Calculations on Sr2PtSe (space group R-3m) with evGW0@r2SCAN yield a theoretical band gap of 2.05 eV.

Calculations on orthorhombic NiAg5 (space group Cmmm) ((001) plane strained biaxially by +1.5%) with LDA (VWN) yield a density of states within about 0.2 eV of the Fermi level of 0.385 states/eV per atom.

With r2SCAN+SOC, we obtain for cubic LiAg3ZrSe4 (space group P-43m) a hole mass (harmonic mean over directions) of 0.621 m_e.

Calculations on hexagonal Ta3TiV2N6 (space group P-6) with r2SCAN+SOC yield an energy of formation of -1.32 eV/atom.

Calculations on triclinic Na3InI3Cl3 (space group P1) with r²SCAN yield a density of 3.550 g/cm³, a mean distance to the nearest neighbour of 2.731 Å, a lattice constant a of 7.304 Å, a lattice constant b of 7.362 Å, a lattice constant c of 7.648 Å and a mean distance from Cl to its 4 nearest neighbours of 2.795 Å.

Calculations on trigonal TlSbTeO6 (space group P312) ((0001) plane strained biaxially by +1%) with r²SCAN yield a theoretical band gap of 2.06 eV.

With MACE-MPA-0+D3(BJ) (machine-learned potential), we obtain for rhombohedral ScInS2 (space group R-3m) a bulk modulus of 48 GPa.

Calculations on trigonal PbGe4C (space group P3m1) (at the lattice parameters of SnGe4C) with GGA-PBEsol yield a density of states within about 0.2 eV of the Fermi level of 0.246 states/eV per atom.

Calculations on orthorhombic Rb4AlGa3Si2Ge2 (space group Imm2) (uniaxial strain ε = +1.6% along [001]) with r²SCAN yield an energy relative to the unstrained cell of 2.270 meV/atom and a uniaxial stress, positive in tension of 1.508 GPa.

With r²SCAN, we obtain for orthorhombic La2GaSn (space group Amm2) a density of 6.371 g/cm³, a mean distance to the nearest neighbour of 3.053 Å, a lattice constant a of 4.340 Å, a lattice constant b of 4.743 Å, a lattice constant c of 11.81 Å and a mean distance from the La site to its 7 nearest neighbours of 3.361 Å.

With HSE12+SOC, we obtain for TiTa5 (space group P2/m) a density of states within about 0.4 eV of the Fermi level of 1.006 states/eV per atom.

Calculations on cubic YCo4Ga (space group F-43m) (uniaxial strain ε = -3% along [001]) with HSE06 (remark: without LO-TO splitting) yield a top optical phonon of 307 cm-1.

Calculations on MoWGe2Si2 (space group C2/m) with vdW-DF3-opt2 yield a density of states within about 0.2 eV of the Fermi level of 0.158 states/eV per atom.

Calculations on monoclinic TiAu2 (space group P2/m) with HISS yield a net moment of 0.60 μB/atom.

Calculations on tetragonal MgLa2InN (space group P4/mmm) with GGA-PBEsol yield a density of states within about 0.2 eV of the Fermi level of 0.368 states/eV per atom, a shear modulus (Hill average) of 44.78 GPa, a Young's modulus (Hill average) of 111.4 GPa, an elastic constant C11 of 154.4 GPa, an elastic constant C12 of 25.19 GPa and an elastic constant C13 of 52.31 GPa.

With GGA-PBEsol, we obtain for NaAsSe3 (space group C2/m) a volume of 26.2 Å³/atom.

Calculations on orthorhombic CaCuZn2Sn (space group Fmm2) with GGA-PBEsol yield a lattice constant a of 5.846 Å, a lattice constant b of 5.857 Å, a lattice constant c of 11.34 Å, a density of 6.038 g/cm³, a mean distance to the nearest neighbour of 2.620 Å and a mean distance from Cu to its 5 nearest neighbours of 2.488 Å.

Calculations on tetragonal Sb3Al2N5 (space group I-4m2) (at the lattice parameters of In3Al2N5) with PET-OMat-S (machine-learned potential) yield a lowest optical phonon at the zone centre (negative if imaginary) of -254.2 cm⁻¹.

Calculations on tetragonal PdAuSn (space group I4mm) with r²SCAN yield a density of states within about 0.2 eV of the Fermi level of 0.342 states/eV per atom, a Drude plasma energy (mean over directions) of 7.292 eV, a Drude plasma energy (in the basal plane) of 7.447 eV, a Drude plasma energy (along c) of 6.972 eV, a resistivity times mean free path, ρλ (mean over directions) of 9.736 10⁻¹⁶ Ω m² and a resistivity times mean free path, ρλ (in the basal plane) of 9.155 10⁻¹⁶ Ω m².

Calculations on orthorhombic BeZnS2 (space group Pmn2_1) with SG4 yield a bulk modulus of 87 GPa.

Calculations on tetragonal Ba4Sc4As3P (space group I4mm) with MACE-MPA-0 (machine-learned potential) yield a shear modulus (Hill average) of 12.54 GPa, a Young's modulus (Hill average) of 33.60 GPa, a highest zone-centre vibration of the computed cell of 247.5 cm⁻¹, an energy of mixing from BaScAs and BaScP in the P4/nmm structure of -5.310 meV/atom, a Poisson's ratio (Hill average) of 0.340 and a longitudinal speed of sound in a polycrystal of 3.576 km/s.

Calculations on hexagonal ordered ScTe0.5Se0.5 (space group P6_3/mmc) with r2SCAN-L yield an energy of formation of -1.52 eV/atom.

Calculations on GaAl2N3 (space group I-4m2) (-4.5% uniaxial strain along [001]) with HSE06 yield a theoretical smallest direct gap of 4.623 eV. In experiments on GaAl2N3 (alloy, P63mc), the band gap is 4.87 eV (film, optical transmittance and reflectance).

With HSE06, we obtain for Ta2VC (space group P63/mmc) (on the lattice of Ta2AlC) a density of states within about 0.2 eV of the Fermi level of 0.380 states/eV per atom, a spin polarisation near the Fermi level of 32.58 % and a largest spin moment on one atom of 2.181 μB.